Computed values

| Formula | Space group | Case | observed | Functional | Volume [Å³/atom] |
|---|---|---|---|---|---|
| cubic double perovskite Ba2ZnWO6 | - | - | volume = 13.37 Å³/atom (diffraction) | PBEsol | 13.2 |
| MgZnSe2 | R-3m | at 1.5 GPa | - | SCAN | 19.2 |
| tetragonal ScTaN2F2 | P-4m2, No. 115 | - | - | SevenNet-0 (machine-learned potential) | 11.4 |
| tetragonal WSi2 | I4/mmm, No. 139 | - | volume = 13.48 Å³/atom (diffraction) | PBE | 13.7 |
| tetragonal Ca2WTeO8 | I-4, No. 82 | - | - | MACE-MPA-0 (machine-learned potential) | 13.7 |
| sulvanite Cu3NbSe4 | P-43m | - | - | PBE+D3(BJ)-ATM | 21.9 |
| trigonal CdSiAs2 | P3m1, No. 156 | at 2 GPa | - | LDA | 22.8 |
| monoclinic intermetallic MnFe2Ni3 | C2/m, No. 12 | - | - | MEAM (force field) | 11.5 |
| rhombohedral intermetallic AlCu | R-3m, No. 166 | [0001] axis strained uniaxially by -1.2% | unstrained AlCu (C2/m): volume = 14.03 Å³/atom (diffraction) | PET-OMat-S (machine-learned potential) | 13.5 |
| Ti5FeSn3 | P63/mcm | - | - | PBE | 17.9 |
| Rh | - | at 7.5 GPa | Rh (Fm-3m) at ambient pressure: volume = 13.75 Å³/atom (diffraction) | GFN1-xTB (tight binding) | 13.7 |
| monoclinic Ge3SiO8 | C2/m, No. 12 | - | - | r2SCAN | 8.9 |